Simulation summary

Calculations on InRbS2 (I-42d) (at 3 GPa) with LDA yield a V/N of 25.5 Å^3/atom. Experiment gives InRbS2 (C2/c) at ambient pressure a volume of 29.33 Å³/atom (diffraction).
Calculations on ordered Mg0.5Cd0.5Se (Aem2) with PBEsol yield a V/N of 27.1 Å^3/atom.
With PBE, we obtain for Se (C2/m) a V/N of 23.2 Å^3/atom. Measurements on Se (P21/c) find a volume of 29.25 Å³/atom (150 K, diffraction).
With rigid-ion Morse (force field), we obtain for ordered Ba0.5Sr0.5Zr0.5Ti0.5O3 (Pmmm) (at 2 GPa) a V/N of 13.3 Å^3/atom.
Calculations on Li3SbNi2O6 (C2/m) (C2/m-type order, 56% pairs of dissimilar atoms) with MACE-MPA-0 (machine-learned potential) yield a V/N of 9.8 Å^3/atom.
With SCAN, we obtain for NbAs (I4_1md) a V/N of 17.5 Å^3/atom. Experimentally, it has a volume of 17.39 Å³/atom (diffraction).
Calculations on Zn3Cd3Se2Te4 (P3m1) (under uniaxial strain of +1% in the [1-100] direction) with PBE yield a V/N of 30.6 Å^3/atom.
Calculations on Si5C3Ge2 (I-4m2) with r2SCAN yield a V/N of 13.9 Å^3/atom.
With PBE, we obtain for PbSnGeSi3N8 (Pm) ((001)-plane biaxial strain: -1%) a V/N of 12.7 Å^3/atom.
Calculations on Ge2BiGaTe5 (P3m1) with LDA yield a V/N of 27.5 Å^3/atom.
Calculations on Cr3ErB3C (Cmcm) with PBE yield a V/N of 10.0 Å^3/atom.
With MEAM (force field), we obtain for Si3C2 (Cm) (under uniaxial strain of -0.8% in the [010] direction) a V/N of 11.8 Å^3/atom.
With PET-OMAD-S (machine-learned potential), we obtain for Sn3HfO8 (P-42m) (at 6 GPa) a V/N of 10.9 Å^3/atom.
Calculations on Hf2PbSrO6 (Pmm2) with MACE-MPA-0 (machine-learned potential) yield a V/N of 14.4 Å^3/atom.
With PBEsol, we obtain for ordered CdS0.5Se0.5 (P4/mmm) a V/N of 21.1 Å^3/atom.
With LDA, we obtain for GeSi2O6 (C2) (+2.4% biaxial strain in the (010) plane) a V/N of 12.1 Å^3/atom.